DFT results

Ag3Nb4 [P6/mmm] by MS-PBEl -> formation energy 0.27 eV/atom
cubic perovskite YbCsCl3, ε_[110] = +1.6%, uniaxial by r²SCAN (remark: doubtful) -> mean electronic relative permittivity 3.094, long-wavelength refractive index (mean over directions) 1.759
Nb3Ta3S4 [Amm2] by r2SCAN+D3(BJ) (remark: doubtful) -> density of states within about 0.4 eV of the Fermi level 0.467 states/eV per atom
BiLi4Cs2Sb [Pmm2] by PBEsol -> shear modulus (Hill average) 9.80 GPa, Young's modulus (Hill average) 24.42 GPa, Poisson's ratio (Hill average) 0.246, longitudinal speed of sound in a polycrystal 2.670 km/s, transverse speed of sound in a polycrystal 1.550 km/s
Na2AsF5 [I4mm] by r²SCAN (remark: without LO-TO splitting) -> highest zone-center phonon frequency 657 cm-1
VSiSb [P4/nmm] by HSE06 -> calculated band gap 0.00 eV
Al2InNSb2 [Cm], using the InGa2NSb2 cell parameters by HSE06 -> calculated band gap 0.00 eV
CsNbI6 [R-3m] by r2SCAN+D3(BJ) -> volume 47.9 Å³/atom
GaScAg2SSe3 [P1] by HISS -> volume 25.4 Å³/atom
MnSrCs2I6 [Fm-3m] by MACE-MPA-0 (machine-learned potential) -> formation energy -1.43 eV/atom
Cu3ZrS4 [P-43m] by PBEsol (remark: without LO-TO splitting) -> highest zone-center phonon frequency 409 cm-1
TaSn2 [I4/mcm] by r2SCAN-L -> volume 22.5 Å³/atom; vs experimental value: TaSn2 (Fddd): volume = 22.04 Å³/atom (diffraction)
Al3MgBa [F222] by OFR2 -> density of states within about 0.4 eV of the Fermi level 0.367 states/eV per atom
InFeF6 [P-1], -1.5% uniaxial strain along [11-20] by LDA -> net magnetic moment 0.00 μB/atom
WTa2HfO10 [P4mm], +3.6% [110]/[001] shear strain by r2SCAN+SOC -> calculated smallest direct gap 2.246 eV
Mn5As [Cmmm] by PBEsol (remark: doubtful; without LO-TO splitting) -> highest zone-center phonon frequency 306 cm-1
ZnCN2 [R-3m] by PET-MAD-S 1.6 (machine-learned potential) -> bulk modulus 119 GPa
CaH4S2Br2 [C2/m] by MACE-MPA-0+D3(BJ) (machine-learned potential) (remark: without LO-TO splitting) -> highest zone-center phonon frequency 2425 cm-1
Ti5Cd [P-6m2], under 10 GPa by r²SCAN -> volume 16.5 Å³/atom
YSm2Mg [P4mm] by HSE06 -> density of states within about 0.2 eV of the Fermi level 0.681 states/eV per atom, spin polarisation near the Fermi level 9.40 %, largest spin moment on one atom 6.348 μB
B19 VPt [Pmma] by LDA -> formation energy -0.57 eV/atom
RhPt3 [Pm-3m], under 6 GPa by SCAN -> density of states within about 0.2 eV of the Fermi level 1.601 states/eV per atom, mean Fermi velocity 3.566 10⁵ m/s
Zn2SrBa2 [P-3m1] by HSE06 -> elastic constant C33 16.59 GPa, elastic constant C44 11.86 GPa, Poisson's ratio (Hill average) 0.244, longitudinal speed of sound in a polycrystal 2.497 km/s, transverse speed of sound in a polycrystal 1.453 km/s, elastic Debye temperature 140.2 K
RaLi4Sb2 [R-3m] by LDA+SOC (remark: doubtful: it includes the strain energy of another functional's geometry) -> formation energy -0.78 eV/atom